Simulation summary

| compound | space group | case | method | remark | result | measured |
|---|---|---|---|---|---|---|
| PBr5 | Pbcm | - | DFT (PBEsol) | - | V/N 36.3 Å³/atom | volume = 32.83 Å³/atom (diffraction) |
| Ca2Au3Zn6 | No. 157 | neutral Zn(Au) defect, 33-atom supercell, elemental reference states | r2SCAN meta-GGA | - | defect formation energy 0.89 eV | - |
| Zn3Se2Te | No. 119 | - | N12 | - | me* 0.09 m_0 | - |
| W7Mo | No. 229 | - | SG4 | - | electronic DOS in a window of about ±0.4 eV centered on the Fermi energy 0.486 states/eV per atom | - |
| TaMo4CN4 | No. 156 | neutral V(N) defect (site 3 of 4), 40 atoms/cell | DFT-LDA | - | electronic DOS in a window of about ±0.4 eV centered on the Fermi energy 0.376 states/eV per atom | - |
| Na3Tl2Br5(100) | No. 12 | film 18.9 angstroms in thickness | r2SCAN meta-GGA | - | electron affinity χ 2.67 eV | - |
| Rb2AgRhCl6 | Fm-3m | (110) surface, 14.0 Å film | vdW-DF | - | calculated Eg^dir 0.393 eV | - |
| Au5AgGa2 | No. 140 | neutral V(Ga) defect, 32-atom supercell, elemental reference states | r2SCAN+SOC | doubtful: it includes the strain energy of another functional's geometry | defect formation energy 0.01 eV | - |
| Na2LaBiTe4 | P2/m | neutral La-on-Na antisite (site 2 of 2), 32-atom cell, from the pure elements | r2SCAN+D4 | doubtful | defect formation energy -0.43 eV | - |
| TaAlB | No. 15 | Ga(B) defect, 1 out of 10 | r2SCAN meta-GGA | - | cell parameter a 3.350 Å; lattice constant b 14.57 Å; c-axis lattice parameter 3.152 Å; avg. dopant–NN distance (2 neighbors) 2.066 Å; ΔV_atom/V_atom 3.088 % | - |
| Cd6Se5Te(10-10) | No. 157 | film 19.6 angstroms in thickness | N12 | - | ionisation energy 5.35 eV | - |
| V3W3N4(110) | No. 99 | film 8.2 angstroms in thickness | DFT (PBEsol) | - | electronic DOS in a window of about ±0.2 eV centered on the Fermi energy 0.668 states/eV per atom | - |